First-principles data

| formula | symmetry | case | functional | result | experimental value |
|---|---|---|---|---|---|
| 4H-GaSe | - | atomically thin sheet, layer count 2 | LDA | theoretical min. direct gap 1.450 eV | GaSe (P63mc): band gap = 3.5 eV (film, 1 layer, 77 K, scanning tunnelling spectroscopy) |
| Cs2TlMnCl6 | Fm-3m | (110) surface, 14.9 Å film | HSE06 | electron work function 5.92 eV | - |
| GaNi₂Y | P6₃/mmc, No. 194 | neutral antisite Ni on the Y sublattice, 32 atoms per supercell | r2SCAN | electronic DOS in a window of about ±0.4 eV centered on the Fermi energy 0.639 states/eV per atom | - |
| Co₂PtSi₂ | P4/mbm, No. 127 | (100) surface plane, 13.2 Å slab | MACE-MPA-0 (machine-learned potential) | surface energy γ 1.76 J m-2 | - |